Computed values

## zinc blende FeN, (110) face, t_film = 6.0 Å
r2SCAN results
CBM depth below vacuum: 5.05 eV

## rhombohedral perovskite AlLaO3, (11-20) face, t_film = 10.7 Å
r2SCAN+D3(BJ)-ATM results
calculated bandgap: 4.26 eV
measured: bulk AlLaO3 (perovskite, R-3c): band gap = 5.6 eV

## Co2FePt (C2/m)
LDA results
cell length a: 8.326 Å
b-axis length: 2.580 Å
c-axis lattice parameter: 4.397 Å
volumetric mass density: 13.21 g/cm³
mean distance to the closest neighbouring atom: 2.474 Å
cell angle beta (conventional cell): 101.0 °

## CuAu-ordered GaAlAs2 (P-4m2)
PBE results
Voigt–Reuss–Hill shear modulus: 40.24 GPa
Hill Young's modulus EH: 99.84 GPa
ν (Hill average): 0.241
longitudinal wave velocity of the polycrystalline aggregate: 5.212 km s⁻¹
shear sound speed (polycrystalline): 3.046 km s⁻¹
elastic Debye temperature θD: 350.6 K

## HfNbAlC (P-3m1), B substituting for C (next to 6 Nb), 1 in 8
r2SCAN results
density of states N(E) averaged over approximately EF ± 0.4 eV: 0.321 states/eV per atom

## orthorhombic O5V2 (Pmmn), (010) face, t_film = 17.5 Å
PBE results
calculated smallest valence-to-conduction band gap at the same k-point: 1.522 eV
measured: bulk O5V2 (Pmmn): smallest direct gap = 2.3 eV (powder, diffuse reflectance)

## cubic F6K2Si, (110) face, t_film = 8.8 Å
r2SCAN results
remark: doubtful: it includes the strain energy of another functional's geometry
surface energy: 0.22 J m⁻²

## GeN4Si2 (Pm), neutral missing Ge atom (v_Ge) (site 2 of 2), 42 atoms per supercell
PBEsol results
remark: doubtful: the moment doesn't fit the electron count, so bands are partly filled on this k-mesh
total magnetization of the cell: 3.886 Bohr magnetons
highest spin magnetic moment among all atomic sites: 0.645 Bohr magnetons

## NbWN2Cl2 (Cm), sheet, 2 layers
LDA results
cleavage energy: 0.44 J m⁻²

## Pd2Ge (P31m), Ga substituting for Ge (site 1 of 2), 1 in 9
PBEsol results
density of states N(E) averaged over approximately EF ± 0.4 eV: 0.267 states/eV per atom

## rock-salt ScSe (Fm-3m), (001) surface, 5.4 Å film
PBE results
vacuum work function: 3.38 eV

## Cr2GeSe6Si, Si-site In (In_Si) in a sheet, 1 of 4 replaced
PBE results
remark: doubtful
ionization energy: 5.48 eV